Compound  Symmetry  Case  experiment  Theory  Result
AlHF2  Cc, #9  -  -  r²SCAN+rVV10  volumetric mass density 2.78 g/cc; ΔE vs. competing phases 36 meV/atom; atomization energy per atom 4.56 eV atom⁻¹
ZrGa2  Cmcm  (010) surface  -  r2SCAN  work function φ 3.9 eV
ScTi10As12  P3m1, #156  -  -  r2SCAN  formation enthalpy -1.0 eV atom⁻¹
Ba5Nb2O10  C2, #5  O interstitial  -  r2SCAN  binding energy E_b of one inserted O atom 0.75 eV; relaxation volume of one O interstitial 6.2 Å^3; Δμ_tot of the cell upon incorporation of a single O atom 0.00 Bohr magnetons
Y4Ti3WSi4  P-42m, #111  non-spin-polarized  -  r2SCAN  formation enthalpy -0.7 eV atom⁻¹
YNi2As2  P4/nmm  -  -  r2SCAN  formation enthalpy -0.8 eV atom⁻¹
PbFCl-type bismuth oxide bromide  -  (001) surface plane  BiOBr (P4/nmm): ionisation energy 5.94 eV (as-prepared powder, UPS)  HSE06, with the vacuum from r²SCAN+rVV10  ionisation potential at the HSE06 level 7.57 eV; depth of the HSE06 conduction band edge below the vacuum level at the most stable surface 4.56 eV
LiBa2YSi2  P-4m2, #115  -  -  r²SCAN+rVV10  formation enthalpy -0.6 eV atom⁻¹
Li2RaBaH6  P63/mmc, #194  -  -  HSE06  theoretical minimum vertical gap between the valence and conduction bands 4.07 eV
ullmannite-type PdSbS  -  (100) surface plane  -  r²SCAN+rVV10  work function φ 5.0 eV
Sr6YSc(BO3)6  R-3, #148  -  -  HSE06  theoretical band-gap energy 6.5 eV
TlPb2Cl2F5  C2/m  -  -  r²SCAN+rVV10  net magnetization 0.0 μ_B/atom
YScNi  Fmmm, #69  -  -  PBE  formation enthalpy -0.2 eV atom⁻¹
copper aluminum ditelluride  P-42m, #111  -  -  r²SCAN+D4  formation enthalpy -0.4 eV atom⁻¹
zinc-blende boron phosphide  F-43m, #216  -  formation enthalpy -115.5 kJ/mol (298 K, fluorine combustion calorimetry)  r²SCAN+rVV10  formation enthalpy -0.5 eV atom⁻¹
BaBiO2I  Cmcm, #63  -  -  r2SCAN  maximum eigenvalue of the hole effective-mass tensor 36.54 m_e; energy separation between the highest and second-highest valence bands at the VBM k-point 0.54 eV; minimum energy separation to the next conduction band for states near the CBM 0.40 eV; minimum splitting between the top two valence bands near the VBM 0.37 eV
Mg3Rh8In4Sn3  P4/mmm, #123  non-spin-polarized  -  r2SCAN  theoretical band-gap energy 0.0 eV
Ru: the Ru(0001) surface with 1 F and 2 H added, structure 67cc13  -  -  -  r2SCAN  energy difference ΔE with respect to the starting configuration -3.38 eV
Pt/Rh(111) under +1% strain at 25 °C and 10 Pa  -  -  -  Ours   (PBE)  minimum exchange energy with the second layer 0.29 eV; activation barrier for the O + H reaction 0.80 eV; ΔE‡(OH + H) 0.21 eV; common logarithm of the cleaning duration in seconds 0.54
Rh7Si6Te8  P21/c, #14  -  -  r²SCAN+rVV10  atomic volume 19 A^3/atom
tetragonal BaNi2As2  -  (101) surface plane, non-spin-polarized  -  r2SCAN  surface energy per unit area 0.7 J/m²
silicon nitride imide  Cmc21, #36  -  -  r²SCAN+rVV10  volumetric mass density 2.77 g/cc; ΔE vs. competing phases -15 meV/atom; atomization energy per atom 5.53 eV atom⁻¹
LiZn2GaO4  Pc, #7  -  -  r2SCAN  atomic volume 11 A^3/atom
CdTe doped to 10^16.5 cm⁻³ with phosphorus and grown at 450 °C with the anion chemical potential a fraction 1 of the way from the anion-poor to the anion-rich limit  -  -  -  VASP (PBEsol with hybrid band edges)  base-10 logarithm of the hole concentration per cm³ 16.46; acceptor transition level relative to the VBM 0.0498 eV; log₁₀(compensating charge density/cm⁻³) 14.93; supersaturation of the dopant 0.501 eV